DFT results

Crystal; Space group; Case; Theory; Remark; Result; expt.
CO2; No. 60; at a pressure of 3 GPa; HSE06+D3; -; electron band mass 0.72 m_0; -
Ga2S2SeTeZn; No. 1; uniaxial strain ∥ [001]: +0.8%; hybrid DFT (HSE06); -; calculated band gap 2.51 eV; -
AlO6Sc3; No. 146; at a pressure of 9 GPa; DFT (r2SCAN); -; volume per atom 10.4 Å³ per atom; -
BIn6Sb7; No. 146; -; DFT (r2SCAN); -; softest optical mode frequency at q = 0 (negative if unstable) 47.07 cm⁻¹; -
BaBiHgRb; No. 216; -; TM; -; volume per atom 37.5 Å³ per atom; -
AsKLiRb; No. 11; -; hybrid DFT (HSE06); -; calculated minimum direct band gap 1.454 eV; -
Al3Hf2Ru; No. 194; -; AM05; -; formation energy per atom -0.57 eV per atom; -
Bi2CaZn2; No. 164; -; BEEF-vdW; -; volume per atom 29.4 Å³ per atom; -
Se2Ti; -; atomically thin sheet; DFT (PBEsol); -; work function Φ 5.32 eV; -
F; No. 166; at a pressure of 6 GPa; DFT-LDA; -; electron band mass 1.21 m_0; -
ZrW2PtS8; P3m1; -; DFT-LDA; doubtful: it includes the strain energy of another functional's geometry; formation energy per atom -0.82 eV per atom; -
HfAg3; Pm-3m; on the lattice of VAg3; DFT (r2SCAN); -; "mean nearest-neighbour distance 2.904 Å; average Hf-site bond length (12 nearest neighbors) 2.904 Å"; -
Ir2MgSn2; No. 59; -; DFT (PBEsol); -; electronic density of states near the Fermi level (within about 0.2 eV) 0.416 states/eV per atom; -
β-CCuNS; No. 186; -; hybrid DFT (HSE06); -; calculated band gap 3.19 eV; band gap 3.6 eV
Ge2NiPd2W; No. 115; -; PET-OMat-S (machine-learned potential); -; "polycrystalline shear modulus in the Voigt-Reuss-Hill approximation 11.94 GPa; Hill Young's modulus E_H 34.99 GPa; C11 174.2 GPa; C12 166.3 GPa; C13 142.3 GPa; C33 257.9 GPa"; -
antifluorite K2O; -; -; DFT-LDA; -; B_0 38 GPa; -
Nb3Sb2; No. 166; -; MACE-MPA-0 (machine-learned potential); -; softest optical mode frequency at q = 0 (negative if unstable) 47.36 cm⁻¹; -
Ba2InPSb; No. 11; at a pressure of 2 GPa; hybrid DFT (HSE06); -; calculated band gap 0.00 eV; -
beta-GaS; P63/mmc; at 2 GPa; vdW-DF2; -; calculated minimum direct band gap 1.592 eV; GaS (P63/mmc) at ambient pressure: smallest direct gap 2.92 eV (modulated reflectance at room temperature)
Al4MnNi2; No. 166; -; PET-OMat-S (machine-learned potential); -; volume per atom 13.5 Å³ per atom; -
AgAsSSe; No. 160; -; HSEsol; -; calculated band gap 0.58 eV; -
Co2Ge2Np; No. 139; -; DFT (PBEsol); -; "electronic density of states near the Fermi level (within about 0.2 eV) 1.909 states/eV per atom; spin polarization around the Fermi energy 71.40 %; largest on-site spin moment 3.374 μ_B"; -
Fe5GaGeMn; No. 38; uniaxial strain ∥ [010]: +1%; hybrid DFT (HSE06); -; net spin moment 2.33 μB/atom; -
graphite (C); No. 194; -; MS2; -; "reflectance at 589 nm 27.36 %; index of refraction at 589 nm 2.515; extinction coefficient κ (λ = 589 nm) 1.222; index of refraction at 193 nm 0.789; extinction coefficient κ (λ = 193 nm) 0.607"; refractive index 2.5 (graphite, at 589 nm)
C4H4N6S2; No. 15; at a pressure of 2 GPa; r²SCAN+D3(BJ); doubtful; harmonic average of the effective mass of holes over crystal directions 2.346 m_0; -
GePdSiY; No. 63; in the YNiGeSi lattice; r²SCAN-L; -; calculated band gap 0.00 eV; -
chalcopyrite ZnGeAs2; I-42d; at 0.5 GPa; DFT-LDA; -; calculated band gap 0.27 eV; ZnGeAs2 (chalcopyrite, I-42d) at ambient pressure: band gap 1.15 eV (at Γ)
Ni2SiV; No. 11; at a pressure of 5 GPa; WC; -; electronic density of states near the Fermi level (within about 0.2 eV) 0.688 states/eV per atom; -
AuCu3Sn6; No. 166; -; HSEsol; -; electronic density of states near the Fermi level (within about 0.2 eV) 0.350 states/eV per atom; -
NaZnSb; P4/nmm; +1.5% biaxial strain in the (001) plane; rSCAN; -; calculated band gap 0.00 eV; -
MoNbS8W2; No. 156; -; rVV10; -; formation energy per atom -0.97 eV per atom; -
CaGa3Li; No. 119; uniaxial strain ∥ [100]: -4.5%; LDA (VWN); -; electronic density of states near the Fermi level (within about 0.2 eV) 0.361 states/eV per atom; -